| formula | space group | case | theory | remark | result | measured |
|---|---|---|---|---|---|---|
| orthorhombic In3BP4 | Amm2, #38 | - | r2SCAN+D3(BJ) | - | atomic volume 22 Å^3/atom | - |
| HfZrCO | P4/mmm | - | PBEsol | - | near-Fermi-level density of states (DOS, window half-width ≈ 0.2 eV) 0.349 states/eV per atom; Fermi velocity averaged over the Fermi surface 7.658 10⁵ m/s; VRH shear modulus G 134.6 GPa; polycrystalline Young's modulus (Hill) 341.1 GPa; single-crystal elastic constant C11 394.6 GPa; single-crystal elastic constant C12 232.5 GPa | - |
| monoclinic GaCu2Pt3 | P2/m, #10 | - | r2SCAN | - | cell length a 3.995 Å; lattice constant b 3.491 Å; lattice constant c 6.252 Å; theoretical density 15.72 g/cc; nearest-neighbor distance averaged over all atoms 2.618 Å; mean Pt–neighbor distance (12 nearest neighbors) 2.699 Å | - |
| orthorhombic CdZn2Ti3 | Cmmm, #65 | - | LDA | - | near-Fermi-level density of states (DOS, window half-width ≈ 0.2 eV) 1.283 states/eV per atom; largest on-site spin moment 0.000 μB | - |
| Sc3AlN4 | Pm-3m | at 10 GPa | GW (G₀W₀@HSE06) | - | calculated min. direct gap 1.685 eV | - |
| Ba3GeS3O2 | Cmm2 | - | HSE06 | doubtful: it includes the strain energy of another functional's geometry | ΔE_f -2.0 eV atom⁻¹ | - |
| ZnGeN2 | R-3m | - | PBEsol | doubtful | ⟨ε_∞⟩ 8.635; static refractive index n(0) averaged over directions 2.938 | ZnGeN2 (alloy, P63mc): refractive index = 2.35 (film, at 632.8 nm, rutile prism coupling) |
| trigonal InZn3LaCa | P3m1, #156 | - | vdW-DF2 | - | calculated energy band gap 0.0 eV | - |
| tetragonal Pd4GeSi | P4mm, #99 | - | PBEsol | - | near-Fermi-level density of states (DOS, window half-width ≈ 0.2 eV) 0.173 states/eV per atom; VRH shear modulus G 50.56 GPa; polycrystalline Young's modulus (Hill) 138.7 GPa; single-crystal elastic constant C11 215.1 GPa; single-crystal elastic constant C12 167.2 GPa; single-crystal elastic constant C13 133.3 GPa | - |
| orthorhombic Al3Rh2Ir | Cmmm, #65 | - | WC | - | calculated energy band gap 0.0 eV | - |
| orthorhombic Hf3CO2 | Immm, #71 | -1% (001) biaxial strain | HISS+SOC | - | calculated energy band gap 0.0 eV | - |
| trigonal Ta2LuK3O8 | P-3m1, #164 | at the lattice parameters of K3LuV2O8 | HSE06 | - | calculated min. direct gap 6.090 eV | - |
| monoclinic LiRb3I8 | Cm, #8 | - | PBEsol | - | theoretical density 3.925 g/cc; nearest-neighbor distance averaged over all atoms 3.057 Å; cell length a 20.91 Å; lattice constant b 6.518 Å; lattice constant c 8.467 Å; β (conventional cell) 110.4 deg | - |
| MoTaSe4 | P-6m2 | - | rVV10 | - | lowest ω_opt(Γ) (< 0 if imaginary) 19.61 cm-1 | - |
| orthorhombic RhAuF4 | Cmmm, #65 | - | optB88-vdW | doubtful: it relaxed to a cell whose proportions differ from the given one's by over 8% | atomic volume 15 Å^3/atom | - |
| tetragonal Ba4SbTe2Cl | I4/mmm, #139 | - | HSE06 | - | atomic volume 42 Å^3/atom | - |
| arsenopyrite-type FeAsTe | - | - | LDA+U | - | calculated min. direct gap 1.048 eV | - |
| tetragonal Ga2Rh3Nb | P4/mmm, #123 | - | HSE06 | - | atomic volume 14 Å^3/atom | - |
| orthorhombic Ag2GeTe3 | Cmc2_1, #36 | - | MACE-MPA-0 (machine-learned potential) | - | bulk modulus 33 GPa | - |
| monoclinic ZnMg3O4 | C2/m, #12 | +0.8% (010) biaxial strain | rigid-ion Morse (force field) | - | strain energy 1.277 meV per atom; average in-plane stress (tensile positive) 2.705 GPa | - |
| LiZnP | P4/nmm | - | r2SCAN | - | conduction-band effective mass 0.44 m₀ | - |
| monoclinic HfS3 | P2_1/m, #11 | +1.5% axial strain in the [010] direction | HSE06+D3 | - | cell length a 5.065 Å; lattice constant b 3.631 Å; lattice constant c 9.086 Å; theoretical density 5.498 g/cc; nearest-neighbor distance averaged over all atoms 2.317 Å; shortest Hf–neighbor distance in the first coordination shell 2.579 Å | HfS3 (monoclinic ZrSe3-type, P21/m): a = 5.114, b = 3.608, c = 8.974 Å (powder XRD, on the paper's own axes); unstrained HfS3 (P21/m): density = 5.7 g/cm³ |
| InGa2Al2N5 | Cm | - | PET-OMat-S (machine-learned potential) | - | ΔE_f -0.7 eV atom⁻¹ | - |
| triclinic BiTe2 | P-1, #2 | - | rVV10 | - | theoretical density 7.157 g/cc; nearest-neighbor distance averaged over all atoms 3.156 Å; cell length a 4.472 Å; lattice constant b 6.241 Å; lattice constant c 8.006 Å; average distance from the Te site to its first coordination shell 3.289 Å | - |